Calculated properties

With r2SCAN, we obtain for CdIn2GeO6 [R-3] a volume per atom of 12.2 A^3/atom.

When AuAgZn2 (Fm-3m) is measured, the volume is 15.60 Å³/atom (diffraction). With optB88-vdW, we obtain for AuAgZn2 [Fm-3m] a volume per atom of 16.0 A^3/atom.